DFT results

Formula; Symmetry; System; Method; Remark; Result; experimental value
Al₄NPAs₂; Pmm2; -; PBEsol+D3; -; density of states within about 0.2 eV of the Fermi level 0.201 states/eV per atom; -
ordered Cd₀.₂₅Hg₀.₇₅S₀.₂₅Te₀.₇₅; Pmm2; uniaxially strained by +2.25% along [100]; LDA; -; volume 31.5 Å³/atom; -
Hf₃SnO₈; Cmmm; -; PBE; -; volume 11.1 Å³/atom; -
Hf₃S₃Te₂Se; P31m; under uniaxial strain of +2% in the [11-20] direction, other dimensions fixed; PBE+D3(BJ); -; "mean distance to the nearest neighbour 2.625 Å; shortest distance from S to its first shell of neighbours 2.533 Å; longest distance from S to its first shell of neighbours 2.555 Å"; -
W3MoSe4Te4; P3m1; -; SCAN; doubtful: it includes the strain energy of another functional's geometry; energy of formation -0.29 eV/atom; -
Sr4RhSbO8; C2/m; +1.5% uniaxial strain along [010]; PBEsol; -; "longest distance from Sb to its first shell of neighbours 2.031 Å; mean transverse strain -0.296 %"; -
MoPtNi; Imm2; -; LDA; -; "transverse speed of sound in a polycrystal 3.000 km/s; elastic Debye temperature 422.7 K"; -
ScGaO₃; Pm-3m; -; optB88-vdW; -; "hole mass (harmonic mean over directions) 0.688 m_e; shear modulus (Hill average) 98.25 GPa; Young's modulus (Hill average) 251.7 GPa; elastic constant C11 353.7 GPa; elastic constant C12 110.8 GPa"; -
cubic Ag₂O; -; +1.6% isotropic strain within the (110) plane; PBEsol; without LO-TO splitting; top optical phonon 571 cm-1; unstrained Ag2O (Pn-3m): highest zone-centre phonon = 540 cm⁻¹ (powder, 300 K, far-infrared absorption)
CoNiSnSi; P4mm; -1.5% isotropic strain within the (001) plane; AM05; -; "mean Fermi velocity 3.421 10⁵ m/s; energy relative to the unstrained cell 2.330 meV/atom; mean in-plane stress, positive in tension -1.733 GPa"; -
BaTiSe₃; Amm2; -; SevenNet-l3i5 (machine-learned potential); -; volume 26.6 Å³/atom; -
Ru₅Rh; Pmm2; uniaxially strained by +3% along [100]; PET-OMAD-S (machine-learned potential); -; volume 13.5 Å³/atom; -